## LaBrClI [P-1]
HSE results
calculated energy gap: 4.0 eV

## Ag2YGaGeO6 [C2]
MACE-MPA-0 (machine-learned potential) results
Hill-averaged shear modulus GH: 31.37 GPa
Young's modulus (Voigt–Reuss–Hill average): 84.29 GPa
Poisson's ratio νH in the Hill approximation: 0.344
longitudinal acoustic velocity (polycrystalline average): 4.882 km s⁻¹
transverse sound velocity vt of the polycrystalline aggregate: 2.383 km s⁻¹
Debye temperature ΘD from the average sound velocity: 324.3 K

## ScInTe3 [Cmc21], uniaxially strained by -3% along [100]
HSE06+D3 results
calculated min. direct gap: 1.277 eV
elastic strain energy: 5.571 meV atom⁻¹
tension-positive uniaxial stress: -1.728 GPa

## Fe2Ni9Sn [P4/mmm]
DFT-LDA results
magnetic moment: 0.8 μB per atom

## CuBGeS4 [I-4]
MS0 results
volume per atom: 18 Å³/atom

## MgCdZnTe3 [P63mc]
r²SCAN results
volume per atom: 33 Å³/atom

## Sn5Se6 [R-3m]
MACE-MPA-0 (machine-learned potential) results
remark: doubtful: it includes the strain energy of another functional's geometry
ΔEf: -0.4 eV atom⁻¹

## TiNiAl6 [C2], uniaxially strained by -0.8% along [100]
HSE results
volume per atom: 15 Å³/atom

## MgAl2O4 [Cmcm]
GW (G0W0 from r2SCAN) results
calculated min. direct gap: 8.216 eV

## PdPtAuZn [I4/mmm]
DFT-LDA results
volume per atom: 14 Å³/atom

## F [Fmmm], under 6 GPa pressure
r2SCAN+D3(BJ) results
hole effective mass mh* harmonically averaged over directions: 2.063 m_e

## FePd7 [Fm-3m]
TM results
magnetic moment: 0.7 μB per atom

## Zn5CuSiO8 [Immm]
HSE results
magnetic moment: 0.1 μB per atom

## keatite (SiO2), applied [001]–[110] shear of +3.6%
GGA-PBEsol results
electron effective mass: 0.53 m_e
lab value: SiO2 (amorphous): electron mass 0.5 m_e (film, tunnelling effective mass, thermally grown thin oxide, Fowler-Nordheim tunnelling)

## KAsSeTe [R3m]
DFT-LDA results
remark: doubtful
hole effective mass mh* harmonically averaged over directions: 0.915 m_e

## chalcostibite CuSbS2 [Pnma]
DFT-LDA results
remark: doubtful: it includes the strain energy of another functional's geometry
ΔEf: -0.3 eV atom⁻¹
lab value: formation enthalpy -126.9 kJ/mol (powder, 298 K, EMF with a Cu+ solid electrolyte)

## CdMnSn [P4/nmm]
r2SCAN+rVV10 results
remark: not the ground state
density of electronic states g(E) within roughly 0.4 eV on either side of the Fermi level: 0.462 states/eV per atom
max. atomic spin moment ms: 4.074 μ_B

## CaIr2In2 [I4/mmm], uniaxially strained by +2% along [001]
SevenNet-0 (machine-learned potential) results
elastic strain energy: 1.962 meV atom⁻¹
tension-positive uniaxial stress: 1.445 GPa

## K4Pb4As2SbP [Cm]
r²SCAN results
electron effective mass: 0.30 m_e

## MoFeGa [I4mm]
HSEsol results
remark: doubtful; without LO-TO splitting
highest-frequency Γ mode without LO–TO splitting: 299 1/cm

## rhombohedral perovskite KNbO3, -1.5% isotropic strain within the (11-20) plane
WC results
remark: doubtful
hole effective mass mh* harmonically averaged over directions: 1.469 m_e

## La2TiZnSb2O2 [P-4m2]
SevenNet-l3i5 (machine-learned potential) results
volume per atom: 22 Å³/atom

## Ti3MoCo2Si2Ge [Pm]
GGA-PBEsol results
volume per atom: 13 Å³/atom

## CoZn8 [P-62m]
GGA-PBEsol results
density: 7.940 g/cm³
avg. NN distance rNN: 2.532 Å
cell length a: 7.218 Å
unit cell dimension c: 2.698 Å
mean distance between the Zn site and its first-shell neighbors: 2.649 Å